DFT results

Calculations on NaO3 [P21] with GGA-PBEsol yield an average volume per atom of 13.4 Å^3/atom. As measured, NaO3 (Imm2) has a volume of 13.33 Å³/atom (diffraction).

With BLYP, we obtain for Ge₂N₂O [Cmc2₁] (+1% uniaxial deformation along [010]) an average volume per atom of 14.9 Å^3/atom. Experiment gives unstrained Ge2N2O (Cmc21) a volume of 13.68 Å³/atom (diffraction).

Calculations on ordered MgS₀.₂₅Te₀.₇₅ [Cm] (biaxial ε∥ = +2%, (001) plane) with DFT-LDA yield an average volume per atom of 30.3 Å^3/atom.

With rVV10, we obtain for Mo₃S₅Se [P3m1] an average volume per atom of 18.9 Å^3/atom.

With OFR2, we obtain for SrGaSi [P-6m2] an average volume per atom of 23.3 Å^3/atom.

Calculations on Ga2AlNAs2 [I-4m2] with SOGGA11 yield an average volume per atom of 18.4 Å^3/atom.

Calculations on PtSnTe₃S [P3m1] (+1% uniaxial deformation along [11-20]) with rVV10 yield an average volume per atom of 27.1 Å^3/atom.

Calculations on InAl5P3Sb3 [P3m1] with r²SCAN yield an average volume per atom of 25.6 Å^3/atom.

With r²SCAN, we obtain for In2Al3GaP4Sb2 [Cm] an average volume per atom of 24.9 Å^3/atom.

Calculations on LaZr₃ [Cmmm] with r²SCAN yield an average volume per atom of 25.4 Å^3/atom.

With HSE, we obtain for MgY₃N [Pmmm] an average volume per atom of 23.7 Å^3/atom.

Calculations on SnPbGe3Si3 [Pm] (+0.8% biaxial strain in the (001) plane) with WC yield an average volume per atom of 25.3 Å^3/atom.

With mBEEF, we obtain for PbSbO₂I [P2₁/m] an average volume per atom of 26.5 Å^3/atom.

With HSE, we obtain for antiperovskite Mn₄N [Pm-3m] (+0.5% uniaxial deformation along [001]) an average volume per atom of 13.6 Å^3/atom. When unstrained Mn4N (Pm-3m) is measured, the volume is 11.57 Å³/atom (diffraction).

Calculations on ordered ScClI₀.₅Br₁.₅ [P1] with DFT-LDA yield an average volume per atom of 28.6 Å^3/atom.

With r²SCAN, we obtain for Sc₃Pd₂Ru [P4/mmm] an average volume per atom of 17.3 Å^3/atom.

Calculations on white tin (Sn) (-1.2% uniaxial deformation along [100]) with PET-OMat-S (machine-learned potential) yield an average volume per atom of 28.4 Å^3/atom. When unstrained Sn (I41/amd) is measured, the volume is 27.05 Å³/atom (diffraction).

Calculations on ordered Sc₀.₅Ga₀.₅N [P3m1] (-1.5% uniaxial deformation along [1-100]) with GGA-PBEsol yield an average volume per atom of 12.7 Å^3/atom.

With DFT-LDA, we obtain for Ga₄NP₂Sb [R3m] an average volume per atom of 19.3 Å^3/atom.

Calculations on La₂RuC [Immm] with r²SCAN yield an average volume per atom of 27.2 Å^3/atom.

With r²SCAN, we obtain for Be3ZnS2Se2 [R3m] (-4.5% biaxial strain in the (0001) plane) an average volume per atom of 15.9 Å^3/atom.

Calculations on TaGe [I4₁/amd] with r²SCAN yield an average volume per atom of 16.5 Å^3/atom.

With r²SCAN+SOC, we obtain for Ca3Li2Zn2P4 [P-3m1] an average volume per atom of 19.1 Å^3/atom.

With r²SCAN, we obtain for ordered Ta₀.₅Nb₀.₅PtPd₄ [C2/m] (+1.5% uniaxial deformation along [100]) an average volume per atom of 15.3 Å^3/atom.

With DFT-LDA, we obtain for MgAg2GeSe4 [I-4] an average volume per atom of 24.7 Å^3/atom.

With GGA-PBEsol, we obtain for CaAgP [F-43m] an average volume per atom of 21.1 Å^3/atom. Experiment gives CaAgP (P-62m) a volume of 19.93 Å³/atom (diffraction).

Calculations on RbHS [Cmcm] (at 3 GPa) with GGA-PBEsol yield an average volume per atom of 20.8 Å^3/atom.

With HSE, we obtain for Ti3MoCo2 [P4/mmm] an average volume per atom of 13.8 Å^3/atom.

Calculations on Cd4ZnSeTe4 [R3m] with PET-OMat-S (machine-learned potential) yield an average volume per atom of 33.6 Å^3/atom.

Calculations on ordered Sb₀.₅As₂.₅Ga₂ [R3m] with r²SCAN yield an average volume per atom of 24.8 Å^3/atom.

With r²SCAN+D3(BJ)-ATM, we obtain for BeInAlTeSe3 [P1] (at 6 GPa) an average volume per atom of 23.0 Å^3/atom.

With GGA-PBEsol, we obtain for Ca₃PbS₄ [P4/mmm] (at 8 GPa) an average volume per atom of 21.0 Å^3/atom.